Calculated properties

According to DFT-HSE06, Au3HSe2O8 (#2) has a calculated electronic band gap of 1.89 eV.
According to r2SCAN+U, Gd2VO5 (P21/c) has a calculated electronic band gap of 1.39 eV.
According to DFT-r2SCAN, TiWO4 (P2/c) has a calculated electronic band gap of 0.00 eV.
According to DFT-r2SCAN, LaInGa2O6 (Pbcn) has a calculated electronic band gap of 3.29 eV.
According to r2SCANh, Sr2Ga4Al2O11 (#167) has a calculated electronic band gap of 4.78 eV.
According to r2SCAN+rVV10, MgSn5N4 (#166) has a calculated electronic band gap of 0.00 eV.
According to DD-r2SCANH with spin-orbit coupling, RhSbSe (P213) has a calculated electronic band gap of 1.04 eV.
At the DFT-HSE06 level, CdHf2O5 (#9) shows a calculated electronic band gap of 4.95 eV.
According to DFT-HSE06, PdSiS3 (Pmma) has a calculated electronic band gap of 1.29 eV.
At the DFT-r2SCAN level, Sr4ZnO5 (#62) shows a calculated electronic band gap of 2.75 eV.
At the DFT-r2SCAN level, Hf2Mo2N (P3) shows a calculated electronic band gap of 0.00 eV.
According to r2SCAN+rVV10, PtGaTaTe5 (#157) has a calculated electronic band gap of 0.00 eV.
According to DFT-HSE06, hexagonal Mg3BN3 has a calculated electronic band gap of 2.53 eV.
In experiments on CuTeCl (I41/amd), the optical gap is 1.4 eV (single crystal, 298 K, spectral reflectance). At the DFT-HSE06 level, CuTeCl (#73) shows a calculated electronic band gap of 1.19 eV.
According to r2SCAN+rVV10, ordered GaSb0.5As1.5 (#36) has a calculated electronic band gap of 0.83 eV.
According to GW (G0W0@HSE06), CsGa3Te8Cl12 (P1) (start: HSE06) has a calculated electronic band gap of 1.98 eV.
Experiment gives CsAu (Pm-3m) a band gap of 2.5 eV. At the DFT-HSE06 level, CsAu (#198) shows a calculated electronic band gap of 2.61 eV.
According to DFT-r2SCAN, C15b Laves phase MgCu4Sn has a calculated electronic band gap of 0.00 eV.
According to DFT-HSE06, Li2Mn2GeO5 (Cmc21) has a calculated electronic band gap of 2.17 eV.
According to r2SCAN+rVV10, Cu5GaO3S (#2) has a calculated electronic band gap of 0.21 eV.
According to HSEsol, RbTaS3 (#186) has a calculated electronic band gap of 0.83 eV.
According to DFT-HSE06, CsRb2Ag3Bi2 (#166) has a calculated electronic band gap of 1.56 eV.
According to DFT-r2SCAN, Fe3Co4 (#139) has a calculated electronic band gap of 0.00 eV.
According to DFT-r2SCAN, YZrIrO6 (#2) has a calculated electronic band gap of 0.00 eV.
At the r2SCAN+U level, MnThO3 (#62) shows a calculated electronic band gap of 3.20 eV.
At the DFT-r2SCAN level, VRuRhIr (Pmmm) shows a calculated electronic band gap of 0.00 eV.
At the DFT-r2SCAN level, Fe2CuGe (#194) shows a calculated electronic band gap of 0.00 eV.
As measured, SiC (P63mc) has a band gap of 3.23 eV (4H, indirect). According to DFT-r2SCAN, 4H-SiC has a calculated electronic band gap of 2.60 eV.
According to r2SCAN0, BeF2 (#15) has a calculated electronic band gap of 11.79 eV.
At the DFT-HSE06 level, LiAl(SeO4)2 (C2) shows a calculated electronic band gap of 6.09 eV.
According to r2SCAN+U, SrMn3O4 (#8) has a calculated electronic band gap of 1.07 eV.
At the DFT-HSE06 level, LiB2C5N (Amm2) shows a calculated electronic band gap of 0.72 eV.